DFT results

- GaH2F in P4/mmm: SevenNet-0 (machine-learned potential) volume per atom 11.4 Å³/atom
- TiN in P63/mmc, +1% uniaxial strain along [11-20]: MEAM (force field) volume per atom 9.8 Å³/atom; vs observed: unstrained TiN (Fm-3m): volume 9.49 Å³/atom (diffraction)